At the GGA-PBEsol level, InAl5As6 (space group Cm) shows a length of lattice vector a of 15.07 angstrom, a lattice parameter b of 4.056 angstrom and a c-axis lattice parameter of 9.676 angstrom. At the GGA-PBEsol level, a two-dimensional crystal of molybdenum ditelluride shows a length of lattice vector a of 3.483 angstrom, an avg. NN distance r$_{NN}$ of 2.700 angstrom, a thickness d from the bottommost to the topmost atom of 3.605 angstrom and an avg. distance from Te to its 3 NNs of 2.700 angstrom. According to GGA-PBE, trigonal HgZnSe$_{2}$ (space group P3m1) has a length of lattice vector a of 4.222 angstrom, a c-axis lattice parameter of 6.996 angstrom, a density of 6.519 g/cc, an avg. NN distance r$_{NN}$ of 2.546 angstrom and a minimum interatomic distance of 2.481 angstrom. According to rev-vdW-DF2, In substituting for Ge in GeSb2Se2Te2 (space group R3m) (1 in 4) has a length of lattice vector a of 4.167 angstrom, a c-axis lattice parameter of 39.76 angstrom, an average nearest-neighbor distance at the 3-coordinate dopant site of 2.812 angstrom and a ΔV$_{atom}$/V$_{atom}$ of 0.690 %. According to GGA-PBEsol, NbSeBr (space group F-43m) has a length of lattice vector a of 10.30 angstrom, a density of 6.118 g/cc, an avg. NN distance r$_{NN}$ of 2.605 angstrom and a minimum interatomic distance of 2.513 angstrom. According to GGA-PBEsol, a Zn substitutional on Si in B20 manganese monosilicide (25% Zn) has a length of lattice vector a of 4.526 angstrom and an average nearest-neighbor distance at the 13-coordinate dopant site of 2.602 angstrom. According to GGA-PBE, a N substitutional on C (site 3 of 6) in trigonal SnSi$_{5}$C$_{6}$ (space group P3m1) (5.56% N) has a length of lattice vector a of 3.175 angstrom, a c-axis lattice parameter of 15.60 angstrom, an average nearest-neighbor distance at the 4-coordinate dopant site of 1.945 angstrom and a ΔV$_{atom}$/V$_{atom}$ of -0.561 %. At the GGA-PBEsol level, Mg substituting for Zn in ZnSiO3 (space group Ibam) (1 in 8) shows a length of lattice vector a of 9.377 angstrom, a lattice parameter b of 10.90 angstrom, a c-axis lattice parameter of 5.483 angstrom, an average nearest-neighbor distance at the 4-coordinate dopant site of 1.933 angstrom and a ΔV$_{atom}$/V$_{atom}$ of 0.099 %. At the PBE+D3(BJ) level, Cl substituting for Se in ZrSnS2Se2 (space group P2/m) (under +3% of biaxial strain in the (100) plane (on the ordered crystal's own axes), 12.5% Cl) shows a length of lattice vector a of 5.869 angstrom, a lattice parameter b of 3.808 angstrom, a c-axis lattice parameter of 6.676 angstrom, an average nearest-neighbor distance at the 3-coordinate dopant site of 2.819 angstrom and a ΔV$_{atom}$/V$_{atom}$ of 2.000 %. According to GGA-PBE, a P substitutional on S (site 1 of 2) in a sheet of Hf$_{3}$S$_{4}$Se$_{2}$ (1 in 12) has a length of lattice vector a of 3.675 angstrom, a lattice parameter b of 19.09 angstrom, a thickness d from the bottommost to the topmost atom of 3.303 angstrom, an average nearest-neighbor distance at the 3-coordinate dopant site of 2.547 angstrom and a per-atom area change ΔA/A$_{0}$ of -0.899 %. At the GGA-PBEsol level, rhombohedral silver thioarsenite (space group R3c) shows a length of lattice vector a of 10.63 angstrom and a c-axis lattice parameter of 8.778 angstrom. When it is measured, a = 10.8, c = 8.69 Å (proustite). According to GGA-PBE, monoclinic CsRbLu$_{2}$Se$_{4}$ (space group C2/m) has a length of lattice vector a of 16.53 angstrom, a lattice parameter b of 4.185 angstrom, a c-axis lattice parameter of 7.247 angstrom, a density of 5.918 g/cc, an avg. NN distance r$_{NN}$ of 3.015 angstrom and a cell angle beta (conventional cell) of 98.31 °. At the LDA level, a Cs substitutional on Ba in orthorhombic barium monogermanide (space group Cmcm) (1 in 16) shows a length of lattice vector a of 4.957 angstrom, a lattice parameter b of 11.87 angstrom, a c-axis lattice parameter of 4.165 angstrom, an average nearest-neighbor distance at the 15-coordinate dopant site of 3.809 angstrom and a ΔV$_{atom}$/V$_{atom}$ of 0.780 %. According to r²SCAN, a Si substitutional on B (next to 2 P and 2 Sb) in orthorhombic AlB$_{3}$P$_{2}$Sb$_{2}$ (space group Cmm2) (1 in 12) has a length of lattice vector a of 7.368 angstrom, a lattice parameter b of 7.351 angstrom, a c-axis lattice parameter of 5.170 angstrom, an average nearest-neighbor distance at the 4-coordinate dopant site of 2.468 angstrom and a ΔV$_{atom}$/V$_{atom}$ of 2.647 %. At the GGA-PBEsol level, zinc blende SnGe shows a length of lattice vector a of 6.116 angstrom. According to r²SCAN, wurtzite CdS (space group P63mc) has a length of lattice vector a of 4.168 angstrom, a c-axis lattice parameter of 6.773 angstrom, a density of 4.710 g/cc, an avg. NN distance r$_{NN}$ of 2.547 angstrom and a minimum interatomic distance of 2.547 angstrom. Experiment gives it a = 4.136, c = 6.714 Å (hexagonal, 300 K) and a density of 4.9 g/cm³ (greenockite, 298 K, specific gravity). At the LDA level, hexagonal LuAuGe (space group P6$_{3}$mc) shows a length of lattice vector a of 4.347 angstrom, a c-axis lattice parameter of 6.952 angstrom, a density of 12.98 g/cc, an avg. NN distance r$_{NN}$ of 2.686 angstrom and a minimum interatomic distance of 2.593 angstrom. Experiment gives it a = 4.377, c = 7.117 Å (single crystal, 295 K, single-crystal X-ray diffraction). At the GGA-PBEsol level, rhombohedral Ge$_{5}$Si$_{7}$ (space group R3) shows a length of lattice vector a of 6.753 angstrom and a c-axis lattice parameter of 19.31 angstrom. At the GGA-PBEsol level, tetragonal zirconium titanate (space group I4$_{1}$/a) shows a length of lattice vector a of 4.943 angstrom, a c-axis lattice parameter of 10.39 angstrom, a density of 5.314 g/cc, an avg. NN distance r$_{NN}$ of 1.896 angstrom and a minimum interatomic distance of 1.849 angstrom. Experiment gives ZrTiO4 (orthorhombic, Pbcn) a density of 5.15 g/cm³ (theoretical density from unit cell). At the GGA-PBE level, a P substitutional on O (site 3 of 3) in monoclinic TiSi$_{2}$O$_{6}$ (space group C2) (16.7% P) shows a length of lattice vector a of 10.21 angstrom, a lattice parameter b of 5.091 angstrom, a c-axis lattice parameter of 6.069 angstrom, an average nearest-neighbor distance at the 2-coordinate dopant site of 2.318 angstrom and a ΔV$_{atom}$/V$_{atom}$ of 12.98 %. At the rev-vdW-DF2 level, a Ta substitutional on Mo in 2H-molybdenum diselenide (space group P6$_{3}$/mmc) (under +3.6% of biaxial strain in the (0001) plane, 1 in 8) shows a length of lattice vector a of 3.396 angstrom, a c-axis lattice parameter of 12.77 angstrom, an average nearest-neighbor distance at the 6-coordinate dopant site of 2.587 angstrom and a ΔV$_{atom}$/V$_{atom}$ of -0.529 %. According to r²SCAN, In substituting for Sn in chalcopyrite BeSnAs2 (space group I-42d) (25% In) has a length of lattice vector a of 5.587 angstrom, a c-axis lattice parameter of 11.37 angstrom, an average nearest-neighbor distance at the 4-coordinate dopant site of 2.624 angstrom and a ΔV$_{atom}$/V$_{atom}$ of -0.286 %. According to GGA-PBEsol, rhombohedral Hg$_{5}$SSe$_{2}$Te$_{2}$ (space group R3m) has a length of lattice vector a of 4.406 angstrom, a c-axis lattice parameter of 54.06 angstrom, a density of 7.938 g/cc, an avg. NN distance r$_{NN}$ of 2.667 angstrom and a minimum interatomic distance of 2.552 angstrom. At the GGA-PBE level, Zn substituting for B in GaBP2 (space group R3m) (under +1.6% of biaxial strain in the (0001) plane ({111} on the underlying cubic axes), 25% Zn) shows a length of lattice vector a of 3.602 angstrom, a c-axis lattice parameter of 18.00 angstrom, an average nearest-neighbor distance at the 4-coordinate dopant site of 2.290 angstrom and a ΔV$_{atom}$/V$_{atom}$ of 1.998 %. At the r²SCAN level, Cs substituting for K in KCu4Se3 (space group P4/mmm) (1 in 4) shows a length of lattice vector a of 3.997 angstrom, a c-axis lattice parameter of 9.977 angstrom, an average nearest-neighbor distance at the 8-coordinate dopant site of 3.537 angstrom and a ΔV$_{atom}$/V$_{atom}$ of 2.465 %. According to r2SCAN+D3(BJ), a Sb substitutional on Se (site 3 of 3) in rhombohedral Tl$_{2}$Ga$_{2}$Se$_{3}$Te (space group R3m) (8.33% Sb) has a length of lattice vector a of 4.007 angstrom, a c-axis lattice parameter of 49.48 angstrom, an average nearest-neighbor distance at the 3-coordinate dopant site of 2.616 angstrom and a ΔV$_{atom}$/V$_{atom}$ of 0.023 %. According to GGA-PBEsol, an Ag substitutional on Hg in trigonal Cd$_{2}$HgZnS$_{4}$ (space group P3m1) (1 in 4) has a length of lattice vector a of 4.011 angstrom, a c-axis lattice parameter of 13.32 angstrom, an average nearest-neighbor distance at the 4-coordinate dopant site of 2.462 angstrom and a ΔV$_{atom}$/V$_{atom}$ of -1.049 %. According to GGA-PBEsol, cubic barium fluoride (space group Fm$\bar{3}$m) has a length of lattice vector a of 6.131 angstrom, a density of 5.054 g/cc, an avg. NN distance r$_{NN}$ of 2.655 angstrom and an avg. distance from Ba to its 8 NNs of 2.655 angstrom. Experiment gives it a = 6.2 Å and a density of 4.88 g/cm³ (fluorite, single crystal, theoretical (X-ray) density). At the GGA-PBEsol level, monoclinic GeSn$_{3}$Si$_{2}$N$_{8}$ (space group C2) shows a length of lattice vector a of 9.759 angstrom, a lattice parameter b of 7.139 angstrom and a c-axis lattice parameter of 6.792 angstrom. According to r²SCAN, rhombohedral MoCoNi$_{3}$Si$_{7}$ (space group R3m) has a length of lattice vector a of 3.777 angstrom and a c-axis lattice parameter of 38.54 angstrom. According to r²SCAN, La3NbO7 (space group Cmcm) has a length of lattice vector a of 11.18 angstrom, a lattice parameter b of 7.556 angstrom, a c-axis lattice parameter of 7.778 angstrom, a density of 6.282 g/cc, an avg. NN distance r$_{NN}$ of 2.159 angstrom and an avg. distance from La to its 7 NNs of 2.519 angstrom. In experiments on it, a = 11.167, b = 7.629, c = 7.753 Å (diffraction, on the paper's own axes). At the GGA-PBEsol level, a Sb substitutional on Si (site 3 of 6) in monoclinic Ti$_{2}$ZrNbSi$_{8}$ (space group Cm) (1 in 32) shows a length of lattice vector a of 7.149 angstrom, a lattice parameter b of 7.219 angstrom, a c-axis lattice parameter of 7.157 angstrom, an average nearest-neighbor distance at the 6-coordinate dopant site of 2.654 angstrom and a ΔV$_{atom}$/V$_{atom}$ of 1.616 %.